yttrium sesquioxide (Y2O3) [Pccn, #56], (010) surface, 12.1 Å thick by PBE0@PBE -> E_vac − E_VBM 5.75 eV
In2Al3As4Sb [R3m], (11-20) surface, 8.4 Å film by DFT (PBEsol) -> E_vac − E_VBM 5.13 eV
Mg2SnZn3S3Se3 [P31m], (10-10) surface, 12.1 Å film by DFT (r2SCAN) -> E_vac − E_VBM 5.18 eV
ordered As2Te0.5Se2.5, nanosheet by PBE+D3(BJ) (remark: doubtful) -> E_vac − E_VBM 4.74 eV
Sn2SSe [Pmc21], sheet, 3 layers by rev-vdW-DF2 (remark: doubtful) -> E_vac − E_VBM 4.35 eV
ordered GaTe0.5Se0.5 [R3m, #160], nanosheet, 4 monolayers by DFT-LDA (remark: doubtful) -> E_vac − E_VBM 4.45 eV
HfZrSn2S8 [Pm], sheet, 2 layers by MS2 -> E_vac − E_VBM 6.92 eV
wurtzite gallium monoarsenide [P63mc, #186], (10-10) surface, 13.8 Å thick by PBE+D3(BJ) -> E_vac − E_VBM 4.86 eV [measured: GaAs (F-43m): ionisation energy 5.5 eV (photoemission threshold)]
InGaN2 [Cm], (010) surface, 8.5 Å film by DFT (r2SCAN) -> E_vac − E_VBM 5.65 eV
SrSnSe2 [R-3m, #166], (11-20) surface, 4.4 Å thick by HSE06@PBE -> E_vac − E_VBM 4.89 eV
Sr2PH [P3m1], (11-20) surface, 4.4 Å film by DFT (PBE) -> E_vac − E_VBM 3.19 eV
InGaPSb [P3m1], (11-20) surface, 8.4 Å film by DFT-LDA -> E_vac − E_VBM 5.19 eV
zinc germanium dinitride (ZnGeN2) [P3m1, #156], (11-20) surface, 4.8 Å thick by DFT (PBE) -> E_vac − E_VBM 5.63 eV
ordered Bi2S0.5Se2.5 [C2/m, #12], nanosheet, 1 monolayer by DFT-LDA -> E_vac − E_VBM 6.12 eV
10H-plumbous iodide, nanosheet, 3 monolayers by HSE06@PBE -> E_vac − E_VBM 6.70 eV
WMoS4 [Pmmn], sheet, 1 layer by DFT-LDA -> E_vac − E_VBM 6.00 eV
zinc-blende TiC [F-43m], (110) surface, 10.0 Å film by DFT (PBE) -> E_vac − E_VBM 3.62 eV
lanthanum trichloride (LaCl3), slab cut parallel to the (0001) plane, around 9 angstroms thick, outermost chlorine swapped out for iodine by rev-vdW-DF2 -> E_vac − E_VBM 6.17 eV
Ca4PAsI2 [C2/m], (010) surface, 4.4 Å film by DFT-LDA -> E_vac − E_VBM 3.89 eV
ordered In0.25Ga0.25Al0.5Sb [Cm, #8], (010) surface, 6.6 Å thick by DFT (r2SCAN) -> E_vac − E_VBM 4.99 eV
HfPt2Se6 [C2/m, #12], nanosheet, 1 monolayer by HSE06@PBE -> E_vac − E_VBM 5.53 eV
WSeTe [P-3m1, #164], nanosheet, 4 monolayers by DFT-LDA -> E_vac − E_VBM 4.39 eV
wurtzite cadmium monosulfide, (10-10) surface, 10.9 Å thick by PBE0@PBE -> E_vac − E_VBM 6.99 eV [measured: CdS (P63mc): ionisation energy 7.26 eV (photoemission)]
titanium(IV) oxide (TiO2) [Pnma, #62], (010) surface, 3.7 Å thick by DFT-LDA -> E_vac − E_VBM 8.14 eV [measured: TiO2 (anatase, I41/amd): ionisation energy 7.3 eV (valence band maximum relative to vacuum)]